PET-OMat-S (machine-learned potential) gives ordered Ga0.8Al0.2As0.8Sb0.2 (space group Imm2) a G_Hill of 36.02 GPa and a Young's modulus E in the Hill approximation of 89.38 GPa. MACE-MPA-0 (machine-learned potential) predicts that SnSi2GeO8 (space group C2) has a G_Hill of 24.59 GPa, a Young's modulus E in the Hill approximation of 50.40 GPa and a maximum zone-centre phonon frequency ω_max of the modelled cell of 1042 1/cm. PET-OMAD-S (machine-learned potential) gives ordered KNaSi0.25Ge0.75As2 (space group C2) a G_Hill of 7.52 GPa, a Young's modulus E in the Hill approximation of 20.34 GPa, a maximum zone-centre phonon frequency ω_max of the modelled cell of 379.4 1/cm, an enthalpy of mixing ΔH_mix from the Ima2 end members KNaGeAs2 and KNaSiAs2 of 0.368 meV/atom, a Hill-averaged Poisson ratio of 0.352 and a polycrystalline longitudinal elastic wave velocity vl of 3.165 km s⁻¹. MACE-MPA-0 (machine-learned potential) gives ordered In0.4Al0.6P0.4As0.6 (space group Cm) a G_Hill of 31.89 GPa, a Young's modulus E in the Hill approximation of 83.80 GPa, a maximum zone-centre phonon frequency ω_max of the modelled cell of 408.2 1/cm, a Hill-averaged Poisson ratio of 0.314, an empirically estimated Vickers hardness of 4.816 GPa and a polycrystalline longitudinal elastic wave velocity vl of 5.382 km s⁻¹. PET-OMAD-S (machine-learned potential) predicts that AlGaH6 (space group Imma) has a G_Hill of 28.39 GPa, a Young's modulus E in the Hill approximation of 64.40 GPa, a maximum zone-centre phonon frequency ω_max of the modelled cell of 1808 1/cm, an enthalpy of mixing ΔH_mix from the Fd-3m end members AlH3 and GaH3 of 17.28 meV/atom, a Hill-averaged Poisson ratio of 0.134 and a polycrystalline longitudinal elastic wave velocity vl of 6.170 km s⁻¹. SevenNet-0 (machine-learned potential) predicts that Hf2CO (space group R-3m) has a G_Hill of 80.72 GPa, a Young's modulus E in the Hill approximation of 214.9 GPa, a C11 of 347.0 GPa, a C12 of 165.9 GPa, a C13 of 154.4 GPa and a C33 of 280.5 GPa. r²SCAN gives Sc2O3 (space group R-3c) a G_Hill of 89.36 GPa, a Young's modulus E in the Hill approximation of 231.7 GPa, a C11 of 333.9 GPa, a C12 of 159.7 GPa, a C13 of 118.9 GPa and a C33 of 265.4 GPa. In experiments on Sc2O3 (Ia-3), the shear modulus is 90.52 GPa (sonic resonance) and the Young's modulus is 241.24 GPa (ceramic, transparent, low porosity). MACE-MPA-0 (machine-learned potential) predicts that GeTiO4 (space group Pmmm) has a G_Hill of 105.5 GPa and a Young's modulus E in the Hill approximation of 266.8 GPa. SevenNet-0 (machine-learned potential) predicts that Al2SnO5 (space group Cmcm) has a G_Hill of 73.26 GPa, a Young's modulus E in the Hill approximation of 190.5 GPa, a maximum zone-centre phonon frequency ω_max of the modelled cell of 822.9 1/cm, a Hill-averaged Poisson ratio of 0.300, a polycrystalline longitudinal elastic wave velocity vl of 7.445 km s⁻¹ and a vt (polycrystal) of 3.978 km s⁻¹. PET-OMAD-S (machine-learned potential) gives InBGa4Al6Sb12 (space group Cm) a G_Hill of 26.79 GPa, a Young's modulus E in the Hill approximation of 68.54 GPa, a maximum zone-centre phonon frequency ω_max of the modelled cell of 487.9 1/cm and an enthalpy of mixing ΔH_mix from the Cm end members InGa2Al3Sb6 and BGa2Al3Sb6 of 3.512 meV/atom. GGA-PBE gives La3ScGe3 (space group P-6m2) a G_Hill of 26.60 GPa, a Young's modulus E in the Hill approximation of 68.84 GPa, a C11 of 95.82 GPa, a C12 of 51.07 GPa, a C13 of 40.40 GPa and a C33 of 62.69 GPa. MACE-MPA-0+D3(BJ) (machine-learned potential) gives Sb2SeS2 (space group Pnma) a G_Hill of 13.86 GPa, a Young's modulus E in the Hill approximation of 35.98 GPa, a maximum zone-centre phonon frequency ω_max of the modelled cell of 300.5 1/cm, an enthalpy of mixing ΔH_mix from the Pnma end members Sb2Se3 and Sb2S3 of 2.973 meV/atom and a Hill-averaged Poisson ratio of 0.298.